DFT results

Sr2TiNbO6 in I4/m, tetragonal, uniaxial strain ε = +1% along [110]; DFT-HSE06; density of electronic states g(E) within roughly 0.2 eV on either side of the Fermi level 0.191 states/eV per atom
LaMnSi in P4/nmm; DFT (LDA); density of electronic states g(E) within roughly 0.2 eV on either side of the Fermi level 0.908 states/eV per atom; spin polarization around the Fermi energy -56.29 %; largest on-site spin moment 1.648 μB [measured: ordered moment = 3.27 μB (powder, for Mn, 1.4 K, neutron diffraction)]